DFT results

- MnK<sub>2</sub>Cl<sub>4</sub>Br<sub>2</sub> [I4/mmm], +1.2% isotropic strain within the (001) plane: HSE06 magnetic moment 0.33 μB per atom
- Ni<sub>2</sub>Mo<sub>3</sub>V<sub>3</sub> [R32]: LDA magnetic moment 0.00 μB per atom
- V4I5Br3 [Cm]: BEEF-vdW (remark: not the ground state) magnetic moment 1.00 μB per atom
- Zn<sub>2</sub>Tm [Imma]: PBEsol magnetic moment 0.45 μB per atom
- AuNi<sub>4</sub> [R-3m], P = 4 GPa: HSE06 (remark: doubtful: the cell isn't fully relaxed) magnetic moment 0.74 μB per atom
- Ni<sub>2</sub>CoPt<sub>6</sub>Zn<sub>3</sub> [C2/m]: GAM (remark: doubtful) magnetic moment 0.38 μB per atom
- Nb10FeCo [I4/mmm]: r2SCAN+rVV10 magnetic moment 0.13 μB per atom
- In<sub>2</sub>Cu<sub>2</sub>Co [P3m1], P = 4 GPa: HSE12s (remark: doubtful: the cell isn't fully relaxed) magnetic moment 0.39 μB per atom
- CoAl<sub>3</sub>Ca<sub>4</sub>O<sub>10</sub> [C2]: HSE06 magnetic moment 0.11 μB per atom
- Fe<sub>2</sub>AgIO<sub>6</sub> [R3]: r2SCAN magnetic moment 0.00 μB per atom
- Ni5Ag [Cmmm], on the lattice of Ni5In: PBEsol magnetic moment 0.47 μB per atom
- Ni<sub>4</sub>PtMn [Cmmm], -1.5% uniaxial deformation along [100]: HSE12s magnetic moment 1.44 μB per atom
- Ir<sub>2</sub>Fe<sub>3</sub>Cr<sub>3</sub>N<sub>2</sub> [Fmmm]: PBEsol+SOC (remark: doubtful) magnetic moment 0.28 μB per atom
- MnSr<sub>2</sub>I<sub>6</sub> [P-31m]: r2SCAN+rVV10 magnetic moment 0.56 μB per atom
- NiCoFe [I4mm]: PBEsol+SOC magnetic moment 1.60 μB per atom; vs experiment: Fe0.3333Co0.3333Ni0.3333 (alloy, Fm-3m): saturation moment per atom 1.7 μB (5 K, SQUID magnetometry)
- MnRb<sub>2</sub>I<sub>5</sub>Br [I4mm]: r2SCAN magnetic moment 0.34 μB per atom
- CoAuP [F-43m]: HSE12s magnetic moment 0.67 μB per atom
- MnLiBr<sub>4</sub> [I-4]: AM05 magnetic moment 0.00 μB per atom
- vanadium disulfide [R-3m]: HSE06+D3(BJ) magnetic moment 0.33 μB per atom
- CrRb<sub>2</sub>F<sub>5</sub> [P4/mmm], +3% isotropic strain within the (001) plane: PBEsol magnetic moment 0.00 μB per atom
- Ni<sub>3</sub>Li [Pm-3m]: PBEsol+SOC magnetic moment 0.35 μB per atom
- PtMnO<sub>4</sub> [I4<sub>1</sub>md]: PBEsol+SOC (remark: not the ground state) magnetic moment 0.49 μB per atom
- Ba2IrPtO6 [Fm-3m]: PBEsol (remark: not the ground state) magnetic moment 0.25 μB per atom
- Bi<sub>2</sub>Eu<sub>3</sub> [P-3m1]: TASK magnetic moment 4.20 μB per atom
- Mn3AsTe4 [I-42m]: HSE06 (remark: not the ground state) magnetic moment 1.75 μB per atom
- Pb<sub>2</sub>Mn<sub>2</sub>Y [I4/mmm]: HSE06 (remark: not the ground state) magnetic moment 1.66 μB per atom
- RhCaP [P6<sub>3</sub>/mmc], lattice parameters set to CaAuP values: r2SCAN magnetic moment 0.00 μB per atom
- GeCu<sub>2</sub>O<sub>4</sub> [C2/c], -1.2% uniaxial deformation along [100]: r2SCAN+D3(BJ) magnetic moment 0.00 μB per atom
- Cu<sub>4</sub>FeS<sub>4</sub> [I-42m], P = 1.5 GPa: HSE06 magnetic moment 0.44 μB per atom
- MnAgO<sub>2</sub> [P2/c]: HSE06 magnetic moment 0.12 μB per atom
- thallium cobalt trichloride [P6<sub>3</sub>/mmc], -2.4% isotropic strain within the (10-10) plane: PBEsol+SOC magnetic moment 0.58 μB per atom
- Ga<sub>4</sub>Co<sub>3</sub>Mn [P4/mmm], +3% uniaxial deformation along [001]: PBEsol magnetic moment 0.31 μB per atom